CuAu-ordered CuInS2 (P-4m2), +3% biaxial strain in the (110) plane; r2SCAN; cell volume per atom 21.6 Å^3/atom; vs experiment: unstrained CuInS2 (I-42d): volume = 21.20 Å³/atom (diffraction)
Pb4 S4 Se1 Zn1 (R3m); r2SCAN; cell volume per atom 31.8 Å^3/atom
Ag1 Ga1 O2 (C2/m); PET-OMAD-S (machine-learned potential); isotropic shear modulus μ (Hill approximation) 45.80 GPa; VRH Young's modulus 124.5 GPa; maximum zone-centre vibrational frequency of the computational cell 639.8 1/cm; VRH Poisson's ratio 0.359; speed of sound (longitudinal, polycrystalline) 5.348 km/s; isotropic aggregate V_S 2.506 km/s
Au3 Rh1 Ta4 (I4/mmm); PBEsol; lattice constant a 5.624 angstrom; lattice parameter c 8.318 angstrom; D_calc 17.90 g/cm^3; mean nearest-neighbour distance 2.812 angstrom
Cu4 In1 La1 (F-43m); PBEsol; formation energy from the elements -0.22 eV/atom
Ta2O5 (Cmmm), +2% biaxial strain in the (001) plane; PBEsol; cell volume per atom 14.3 Å^3/atom; vs experiment: unstrained Ta2O5 (Pmmm): volume = 12.73 Å³/atom (diffraction)
Cs2 Ge1 S3 (C2/m); r2SCAN+D3(BJ)-ATM; calculated E_gap 2.82 eV
La1 S2 (C2/m), with the lattice vectors of LaSe2; r2SCAN; calculated lowest direct bandgap 2.527 eV
LuTaO4 (I-4m2); LDA (remark: doubtful); average electron effective mass 0.47 m₀
Al2 Ba2 Ga2 S5 Se3 (P1); HSE06; calculated E_gap 3.42 eV
Al3 As4 Ga5 Sb4 (Amm2); PBEsol; softest optical mode frequency at q = 0 (negative if unstable) 47.10 1/cm
Ba6 Ga1 In1 O10 (I-42m); MACE-MPA-0 (machine-learned potential); formation energy from the elements -2.32 eV/atom
gamma-Mg2GeO4, uniaxial strain ∥ [001]: +3%; PET-OMAD-S (machine-learned potential) (remark: without LO-TO splitting); maximum zone-center phonon frequency (no LO-TO splitting) 747 1/cm; vs experiment: unstrained Mg2GeO4 (Fd-3m): highest zone-centre phonon = 777 cm⁻¹ (powder, Raman)
Ca2 S1 Se5 Sn4 (Cmmm); r2SCAN; cell volume per atom 26.6 Å^3/atom
Cl3 Te1 (Cm); rVV10; cell volume per atom 29.4 Å^3/atom
Al9 Ni1 Ti2 (P-1); optB86b-vdW (remark: doubtful: it includes the strain energy of another functional's geometry); mixing energy relative to NiAl3 and TiAl3 in the C2/m structure 101.2 meV/atom